Computed values

* Bi1 F3 (P63/mmc), P = 7.5 GPa: r2SCANh theoretical bandgap 6.90 eV
* La2NiSi3 (P-62m): PBEsol cell volume per atom 19.9 Å3/atom
* BaGeAs2O8 (C2/m), -1.6% biaxial strain in the (001) plane: HSE06+BSE binding energy of the first direct exciton 0.744 eV, excitation energy of the lowest-lying bright excitonic state 4.377 eV, optical reflectance for 589 nm light 9.321 %, 589 nm refractive index 1.879
* Ag1 Mn1 Pd2 (P4/mmm), P = 16 GPa: HSE06 net magnetization 1.18 μB/atom
* BaNbN2O8 (P-3m1): r2SCAN theoretical bandgap 0.00 eV
* Ag1 Co5 Cu1 (I4mm): PBEsol net magnetization 1.16 μB/atom
* CuAlO2 (C2): MACE-MPA-0 (machine-learned potential) (remark: doubtful) G_Hill 32.20 GPa, Hill Young's modulus E_H 89.32 GPa, ν_H 0.387, longitudinal sound speed in the polycrystalline material 6.241 km s⁻¹, polycrystalline transverse sound velocity 2.679 km s⁻¹, Debye temperature from elastic constants 401.2 K
* Pt3 S8 Zr1 (P-3m1), lattice fixed to that of TiPt3S8: r2SCAN+D3(BJ) ⟨d_NN⟩ 2.416 angstrom, ⟨d⟩ from the Zr site to its 6 NNs 2.530 angstrom
* Ge1 In1 Pt5 (P4/mmm): HSE06 density of states within about 0.2 eV of the Fermi energy 0.333 states/eV per atom, G_Hill 73.43 GPa, Hill Young's modulus E_H 197.5 GPa, C11 282.7 GPa, C12 193.3 GPa, C13 165.7 GPa
* SrPdZnAsSb (P4/nmm): PBEsol (remark: without LO-TO splitting) highest Γ-point phonon frequency 198 cm-1
* Al2 As5 In3 (C2/m): HSE06 (remark: doubtful: it includes the strain energy of another functional's geometry) formation enthalpy -0.15 eV atom⁻¹
* H4 I1 In1 Na2 O4 (P4/nmm): SevenNet-l3i5+D3(BJ) (machine-learned potential) (remark: without LO-TO splitting) highest Γ-point phonon frequency 3526 cm-1
* ZnAu5P (P4/mmm): PET-OMat-S (machine-learned potential) G_Hill 15.32 GPa, Hill Young's modulus E_H 43.92 GPa, C11 137.8 GPa, C12 90.76 GPa, C13 102.7 GPa, C33 124.1 GPa
* Nb1 O6 Pb1 Ta1 (P-1), P-1 configuration, 33% heteroatomic pairs: sX-LDA (remark: doubtful: it includes the strain energy of another functional's geometry) total-energy difference E − E(ordered Cm) -0.015 meV/atom
* NiIn2SnO6 (R3): r2SCAN+rVV10 electron band mass 0.23 m0
* Ag1 Co1 Cu1 Ru1 (Pmm2): PBEsol+SOC theoretical bandgap 0.00 eV
* MnPtCuAl (F-43m), spins up-up-down-down: vdW-DF2 density of states within about 0.4 eV of the Fermi energy 0.582 states/eV per atom, maximum local spin moment 3.568 Bohr magnetons
* rhombohedral Bi2Se3 (R-3m), -1% uniaxial strain along [11-20]: HSE06+D3 lattice parameter c 29.62 angstrom, density 7.500 g/cm^3, ⟨d_NN⟩ 2.879 angstrom, d_min(Se–first shell) 2.833 angstrom, maximum first-shell Se–neighbour separation r_max 3.066 angstrom, mean lateral strain ε_lat 0.312 % [experiment: unstrained Bi2Se3 (rhombohedral alpha, R-3m): a = 4.143, c = 28.636 Å (hexagonal setting); unstrained Bi2Se3 (tetradymite, R-3m): density 7.51 g/cm³]
* fcc Ar (Fm-3m), +0.8% biaxial strain in the (111) plane: HSE06+D3 cell volume per atom 43.1 Å3/atom
* La2 Pt3 Rh1 Sn4 (P-4m2), P = 6 GPa: HSE06 theoretical bandgap 0.00 eV
* Sc2Cu6Ge (C2/m), -1.5% uniaxial strain along [100]: PBEsol (remark: doubtful) E(ε) − E(0) 1.667 meV/atom
* Ag1 Cu1 In4 Ni6 (I4/mmm): r2SCAN compression modulus 145 GPa
* Al4 As1 B1 P4 (R3m): HSE06 density 2.751 g/cm^3, ⟨d_NN⟩ 2.259 angstrom, lattice parameter along the a axis 3.770 angstrom, lattice parameter c 46.72 angstrom, ⟨d⟩ from the B site to its 4 NNs 2.186 angstrom
* MgBeCd4S6 (Cm): PET-MAD-S 1.6 (machine-learned potential) (remark: without LO-TO splitting) highest Γ-point phonon frequency 517 cm-1